Within r2SCAN, Hf4MoIr3 (space group I4/mmm) is found to have a volume of 17 Å³/atom. Within r2SCAN, WSi (space group Cmcm) is found to have a volume of 14 Å³/atom. Ta3Cu (space group P4/mmm) was studied in r2SCAN, where its volume equals 16 Å³/atom. Within r2SCAN, ordered ZnTe0.75S0.25 (space group P-43m) is found to have a volume of 26 Å³/atom. CsErTe2 (space group P6_3/mmc) was studied in HSEsol, where its volume equals 37 Å³/atom. Within r2SCAN+rVV10, Cu3GaTe4 (space group I-42m) is found to have a volume of 26 Å³/atom. niobium ditelluride (NbTe2) (space group P6_3mc) was studied in r2SCAN+D4, where its volume equals 28 Å³/atom. In the lab, NbTe2 (C2/m) shows a volume of 26.20 Å³/atom (diffraction). MnPdO4 (space group I4_1md) was studied in r2SCAN, where its volume equals 10 Å³/atom. Within r2SCAN, Pr3Rh2Sn7 (space group Cmmm) is found to have a volume of 25 Å³/atom. CaPdAu2 (space group P4/mmm) (treated as non-magnetic) was studied in r2SCAN, where its volume equals 18 Å³/atom. Within HSE06, HfSnO4 (space group P-42_1m) is found to have a volume of 12 Å³/atom. Within HSE06, Ga11O15N (space group P1) is found to have a volume of 10 Å³/atom.